At the DFT-LDA level, tetragonal AgHg2InS4 (I-42m, #121) (remark: without LO-TO splitting) shows a top optical phonon of 315 cm-1.

According to r2SCAN meta-GGA, rhombohedral CaTiO3 (calcium titanate) (R-3, #148) (remark: without LO-TO splitting) has a top optical phonon of 705 cm-1.

According to r2SCAN+D3(BJ), 4H-SnS2 (P63mc) (-1% biaxial strain in the (0001) plane) (remark: without LO-TO splitting) has a top optical phonon of 372 cm-1. As measured, unstrained SnS2 (P-3m1) has a highest zone-centre phonon of 339 cm⁻¹ (single crystal, room-temperature far-infrared reflectivity).

At the PET-OMat-S (machine-learned potential) level, monoclinic Ta2WMoC2 (Pm, #6) (remark: without LO-TO splitting) shows a top optical phonon of 683 cm-1.

According to GGA-PBEsol, orthorhombic CdHg4S2Se3 (Imm2, #44) (remark: without LO-TO splitting) has a top optical phonon of 252 cm-1.

According to GGA-PBEsol, hexagonal Ni3InSn2 (P6/mmm, #191) (+3% biaxial (0001) strain at constant perpendicular cell length) (remark: without LO-TO splitting) has a top optical phonon of 232 cm-1.

According to HSE06 hybrid DFT, Y2NBi (P4/nmm) (+1% biaxial strain in the (110) plane) (remark: without LO-TO splitting) has a top optical phonon of 502 cm-1.

At the HSE06 hybrid DFT level, hexagonal Ni2SnSb (P-6m2, #187) (remark: without LO-TO splitting) shows a top optical phonon of 259 cm-1.